Simulation summary

| Crystal | Space group | System | Functional | Computed Eg^dir [eV] | measured |
|---|---|---|---|---|---|
| Ge₂STe(010) surface | Cm | 8.0 Å film | HSE06@PBE | 1.298 | - |
| zinc-blende ZnS | F-43m | (110) surface, 11.4 Å film | PBE | 2.429 | bulk ZnS (zinc blende, F-43m): band gap 3.68 eV (direct, bulk) |
| InGaSeTe | C2 | - | HSE06@PBE | 0.888 | - |
| CuPt-ordered InAlP₂(112̄0) surface | R3m | 4.0 Å film | LDA | 2.092 | Al0.5In0.5P (alloy, F-43m): smallest direct gap 2.69 eV (film, 5 K) |
| Mg₂CdZnO₄ (magnesium cadmium zinc oxide) | P4mm | (110) surface plane, 8.9 Å film | PBE | 1.645 | - |
| hexagonal lanthanum oxysulfide(101̄1) surface | - | 9.3 Å film | PBE0@PBE | 5.279 | - |
| ScSbSe₂Te | R3m | two-dimensional crystal, 1 layer | HSE06 | 1.809 | - |
| Nb2O5 | Pmmn | (010) surface, 19.3 Å film | PBEsol | 1.838 | bulk Nb2O5 (orthorhombic, Pbam): band gap 3.5 eV |
| zinc blende indium phosphide(110) surface | - | 8.4 Å film | PBE+D3(BJ) | 1.260 | bulk InP (sphalerite, F-43m): band gap 1.3 eV |
| Hg₃AsSe₃SI | P6₃mc | two-dimensional crystal, 3 layers | HSE06@PBE | 1.576 | - |
| Li₂HCl(112̄0) surface | R3̄m | 11.6 Å film | PBE | 3.799 | - |
| NaCl-type barium sulfide(001) surface | - | 12.9 Å film | HSE06@PBE | 3.057 | bulk BaS (NaCl type, Fm-3m): smallest direct gap 3.94 eV (single crystal, 2 K, direct gap at X point) |